| Compound | Space group | Case | Theory | Remark | Result | expt. |
|---|---|---|---|---|---|---|
| breyite (CaSiO3) | P-1 | substitutional Bi impurity at the Si site (site 1 of 3), 1 in 6 | PBEsol | - | calculated largest spacing between adjacent energy levels near the Fermi level 3.772 eV; calculated energy separation between the highest filled and lowest empty states 0.266 eV | - |
| Rb2VMnF6 | Fm-3m | substitutional Zr impurity at the vanadium site, 1 in 4 | PBEsol | doubtful: the moment doesn't fit the electron count, so bands are partly filled on this k-mesh | calculated largest spacing between adjacent energy levels near the Fermi level 0.866 eV; calculated energy separation between the highest filled and lowest empty states 0.000 eV | - |
| LaScBi2O6 | R3 | substitutional N impurity at the O site (site 2 of 2), 1 in 24 | HSE06 | - | calculated largest spacing between adjacent energy levels near the Fermi level 2.145 eV; calculated energy separation between the highest filled and lowest empty states 2.145 eV; net spin magnetic moment per cell 1 Bohr magnetons; maximum spin magnetic moment on a single atom 0.653 Bohr magnetons | - |
| SrB2MnO6 | R-3 | - | evGW0@r2SCAN | - | calculated largest spacing between adjacent energy levels near the Fermi level 4.776 eV; calculated energy separation between the highest filled and lowest empty states 4.776 eV | - |
| LiMnO4 | Cmcm | neutral antisite Mn on the Li sublattice, 48-atom cell | HSE06 | - | calculated largest spacing between adjacent energy levels near the Fermi level 1.098 eV; calculated energy separation between the highest filled and lowest empty states 0.000 eV; net spin magnetic moment per cell 6 Bohr magnetons; maximum spin magnetic moment on a single atom 3.843 Bohr magnetons | - |
| BaMnAs2O8 | C2/m | neutral H interstitial, 36-atom cell | DSH | not the ground state | calculated largest spacing between adjacent energy levels near the Fermi level 4.252 eV; calculated energy separation between the highest filled and lowest empty states 4.252 eV; net spin magnetic moment per cell 10 Bohr magnetons; maximum spin magnetic moment on a single atom 3.542 Bohr magnetons | - |
| Y3Cu3Sb4 | I-43d | substitutional As impurity at the Sb site, 1 in 16 | PBEsol | - | calculated largest spacing between adjacent energy levels near the Fermi level 0.309 eV; calculated energy separation between the highest filled and lowest empty states 0.309 eV | - |
| Mg3CdO4 | Pmn2_1 | substitutional Hg impurity at the Cd site, 1 in 4 | DD-PBE0 | - | calculated largest spacing between adjacent energy levels near the Fermi level 4.430 eV; calculated energy separation between the highest filled and lowest empty states 4.430 eV | - |
| Al2Ge2O7 | P2_1/m | neutral O-site vacancy (site 5 of 5), 44-atom cell | HSE06 | - | calculated largest spacing between adjacent energy levels near the Fermi level 3.423 eV; calculated energy separation between the highest filled and lowest empty states 3.423 eV | - |
| BaO | P4_2/mnm | - | DD-RSH-CAM | - | calculated largest spacing between adjacent energy levels near the Fermi level 4.391 eV; calculated energy separation between the highest filled and lowest empty states 4.391 eV | BaO (Fm-3m): band gap = 4.2 eV (single crystal) |
| Ga4PAs3 | Pm | substitutional Te impurity at the As site (site 5 of 6), 1 in 12 | HSE06 | - | calculated largest spacing between adjacent energy levels near the Fermi level 1.346 eV; calculated energy separation between the highest filled and lowest empty states 0.000 eV | Ga4PAs3 (alloy, F-43m): band gap = 1.72 eV (film, photoluminescence) |
| FeGa3 | P4_2/mnm | substitutional Os impurity at the Fe site, 1 in 8 | HISS | - | calculated largest spacing between adjacent energy levels near the Fermi level 1.021 eV; calculated energy separation between the highest filled and lowest empty states 1.021 eV | - |